Task: estimate the DFT-PBEsol result for MoMn2Al in Fm-3m (-1.5% biaxial strain in the (001) plane).
Answer: average volume per atom 12.2 Å3/atom

Q: What does DFT-r2SCAN give for MgPt$_2$In intermetallic in P4/mmm?
A: The phonon-limited basal-plane resistivity at 300 K is 5.166 μΩ cm, the phonon-induced electrical resistivity in the c direction at 300 K is 2.684 μΩ cm, the total EPC strength λ is 0.178 and the electronic MFP λ$_e$ (T = 300 K) is 34.51 nm.

Q: What does DFT-PBEsol give for AlGaSb$_2$O$_8$ in P2 (+1% biaxial (001) strain at constant perpendicular cell length)?
A: The strain energy per atom is 2.922 meV per atom and the average in-plane stress (tensile positive) is 4.407 GPa.

Q: What does SevenNet-0 (machine-learned potential) give for PbRuTeO$_6$ in P312?
A: The ΔE$_f$ is -1.10 eV/atom.

Task: estimate the DFT-HSE06 result for Cu2ZnSnS2Te2 in Fmm2.
Answer: ΔE$_f$ -0.42 eV/atom

Task: estimate the MACE-MPA-0 (machine-learned potential) result for InB$_3$SbAs$_3$ in Pm (remark: without LO-TO splitting).
Answer: highest-frequency Γ mode without LO–TO splitting 431 cm^-1

Q: What does HSE03 give for MgRh$_5$ intermetallic in P$\bar{6}$2m?
A: The minimum optical phonon frequency ω$_{min}$ at the Γ point (imaginary modes negative) is 124.8 cm^-1.

Task: estimate the HSE03+SOC result for GaInF$_4$ (gallium indium fluoride) in C2/c (remark: doubtful).
Answer: harmonic average of the effective mass of holes over crystal directions 1.044 m₀

Q: What does DFT-PBEsol give for Nb$_3$Mo intermetallic in Immm?
A: The average DOS within approximately ±0.2 eV of the Fermi level is 0.976 states/eV per atom, the avg. Fermi velocity v$_F$ is 4.852 10⁵ m/s, the Hill shear modulus is 47.80 GPa, the isotropic Young's modulus in the Voigt–Reuss–Hill (VRH) scheme is 133.0 GPa, the Poisson's ratio ν$_H$ in the Hill approximation is 0.391 and the v$_L$ (polycrystal) is 5.387 km s⁻¹.

Task: estimate the DFT-r2SCAN result for HfFe$_5$ intermetallic in F$\bar{4}$3m.
Answer: magnetization M 1.95 μB/atom

Q: What does DFT-r2SCAN give for V$_4$AlC$_2$P in P$\bar{6}$m2?
A: The ΔE$_f$ is -0.72 eV/atom.

Task: estimate the DD-RSH-CAM result for β-Ga$_2$Se$_3$ in Cc.
Answer: computed bandgap 2.43 eV
In experiments on it, the band gap is 2.04 eV (β, 77 K, indirect, electroabsorption).

Task: estimate the r2SCAN+D3(BJ)-ATM+SOC result for Rh$_3$Cd$_2$Sb (rhodium cadmium antimonide) in P$\bar{3}$m1.
Answer: ΔE$_f$ -0.31 eV/atom

Q: What does DFT (LDA) give for In$_2$S$_2$Te in R3m?
A: The average volume per atom is 23.8 Å3/atom.

Q: What does PET-MAD-S 1.6 (machine-learned potential) give for Rb$_2$K$_2$BeAs$_2$ (rubidium potassium beryllium arsenide) in R$\bar{3}$m?
A: The ΔE$_f$ is -0.55 eV/atom.

Task: estimate the DFT-HSE06 result for SrCdO2 in P4/mmm.
Answer: ρ 6.411 g/cm^3, avg. NN distance r$_{NN}$ 2.453 angstrom, length of lattice vector a 3.500 angstrom, length of lattice vector c 4.905 angstrom and mean distance between the cadmium site and the 6 closest atoms 2.468 angstrom

Q: What does DFT-HSE06 give for Sr$_2$Sc$_3$InO$_8$ (strontium scandium indium oxide) in Cm (biaxial ε$_∥$ = +2.25%, (100) plane) (remark: without LO-TO splitting)?
A: The highest-frequency Γ mode without LO–TO splitting is 633 cm^-1.

Task: estimate the r2SCANh result for Cs$_2$NaInI$_4$ (cesium sodium indium iodide) in P2/m (+3% biaxial (001) strain at constant perpendicular cell length).
Answer: computed bandgap 3.60 eV

Task: estimate the MACE-MPA-0+D3(BJ) (machine-learned potential) result for RbK2LaBr6 in R3, No. 146 ((0001) biaxial strain, ε = +0.5%).
Answer: strain energy per atom 0.128 meV per atom and average in-plane stress (tensile positive) 0.101 GPa

Q: What does DFT-PBEsol give for In2O3 in C2/m?
A: The average volume per atom is 12.2 Å3/atom.
In the lab, In2O3 (R-3c) shows a volume of 12.61 Å³/atom (diffraction).

Q: What does GFN1-xTB (tight binding) give for SiGe in P6$_3$mc (biaxial ε$_∥$ = +1%, (10$\bar{1}$0) plane)?
A: The strain energy per atom is 2.088 meV per atom and the average in-plane stress (tensile positive) is 1.433 GPa.

Q: What does SCAN give for Rb$_2$Na$_2$SeTe in P4mm?
A: The average volume per atom is 34.0 Å3/atom.

Q: What does DFT-HSE06 give for PtAg$_5$ intermetallic in P$\bar{6}$2m (remark: doubtful: it includes the strain energy of another functional's geometry)?
A: The ΔE$_f$ is -0.01 eV/atom.

Q: What does MACE-MPA-0+D3(BJ) (machine-learned potential) give for Ca$_3$PBrI$_2$ in Pm?
A: The average volume per atom is 37.2 Å3/atom.